DFT results

vdW-DF3-opt2 gives Ba2Pb4(OH)2S5 (C2) a calculated density of 6.30 g cm⁻³ and an energy above the convex hull of competing phases of 21 meV per atom. r2SCAN gives NiPt (No. 166) a formation energy of -0.02 eV/atom. In experiments on NiPt (P4/mmm), the formation enthalpy is -19 kJ/mol (298 K, calorimetry). r2SCAN gives MnP-type IrSi (Pnma) a bulk modulus B of 228 GPa. r2SCAN+rVV10 gives Ga$_2$Te$_3$ (No. 203) a shear modulus G of 17 GPa and a Young's modulus of 41 GPa. r2SCAN+rVV10 gives NaLi$_2$Sr$_8$Cu$_2$Si$_4$Cl$_5$ (No. 10) a calculated density of 3.32 g cm⁻³, an energy above the convex hull of competing phases of 25 meV per atom, an energy of cohesion of 3.71 eV/atom and an electronic density of states at the Fermi level N(E$_F$) of 0.05 per eV per atom. r2SCAN predicts that YBe2B13 (C2/m) has a shear modulus G of 177 GPa and a Young's modulus of 406 GPa. HSEsol gives K5AgPb3I12 (P1) a formation energy of -1.09 eV/atom. r2SCAN predicts that Cu$_2$Cr$_3$IrSe$_8$(100) surface (No. 212) (remark: on (100), next to Ir and Se) has a r2SCAN dissociative adsorption energy of H$_2$ (adjacent fragments) of -0.32 eV.